| compound | space group | method | remark | mean atomic volume [A^3/atom] | measured |
|---|---|---|---|---|---|
| pyrite-type NiS2 | Pa-3 | revPBE+D3 | D3 may have made this false | 14.1 | volume 15.24 Å³/atom (135 K, diffraction) |
| Pr₂Te₄O₁₁ | C2/c | BLYP | - | 17.5 | volume 15.30 Å³/atom (diffraction) |
| tetragonal LaOCl | P4/nmm | vdW-DF-cx | - | 19.0 | volume 19.47 Å³/atom (293 K, diffraction) |
| B1 YbTe | - | HSEsol | - | 31.4 | volume 32.31 Å³/atom (diffraction) |
| TiAu2 | I4/mmm | BEEF-vdW | - | 17.6 | volume 16.74 Å³/atom (diffraction) |
| B2 NiGa | Pm-3m | optB88-vdW | - | 12.4 | volume 12.02 Å³/atom (diffraction) |
| Li₃Al₂ | R3̄m | r2SCAN+rVV10 | - | 16.1 | - |
| La3Si2 | P4/mbm | LAK | - | 29.4 | - |